{"compound": "wurtzite HgTe", "space_group": "P6_3mc", "system": "(11-20) in-plane biaxial strain of -1.5%", "lab value": "HgTe (zinc blende, F-43m): highest zone-centre phonon 116 cm⁻¹ (film, 1.5 K, resonant Raman scattering)", "method": "Stillinger-Weber (force field)", "remark": "without LO-TO splitting", "highest Γ-point phonon frequency [cm^-1]": 173}
{"compound": "triclinic ordered Hf0.75Zr0.25O2", "space_group": "P1", "method": "PBE", "remark": "without LO-TO splitting", "highest Γ-point phonon frequency [cm^-1]": 707}
{"compound": "orthorhombic Sr2Ca2As2O", "space_group": "Imm2", "system": "fixed Sr2Ca2Sb2O cell", "method": "r²SCAN", "remark": "without LO-TO splitting", "highest Γ-point phonon frequency [cm^-1]": 344}
{"compound": "trigonal NbMo2CrN4", "space_group": "P-3m1", "method": "MACE-MPA-0 (machine-learned potential)", "remark": "without LO-TO splitting", "highest Γ-point phonon frequency [cm^-1]": 582}
{"compound": "Li2MgPb", "space_group": "Fm-3m", "method": "LDA", "remark": "without LO-TO splitting", "highest Γ-point phonon frequency [cm^-1]": 343}
{"compound": "rhombohedral Ag3Cu3Al2", "space_group": "R-3m", "method": "EAM (force field)", "remark": "without LO-TO splitting", "highest Γ-point phonon frequency [cm^-1]": 242}
{"compound": "BP", "system": "2D form", "method": "r²SCAN", "remark": "without LO-TO splitting", "highest Γ-point phonon frequency [cm^-1]": 978}
{"compound": "ZrMoS4", "space_group": "P-6m2", "system": "-1.6% biaxial strain in the (0001) plane", "method": "LDA", "remark": "without LO-TO splitting", "highest Γ-point phonon frequency [cm^-1]": 441}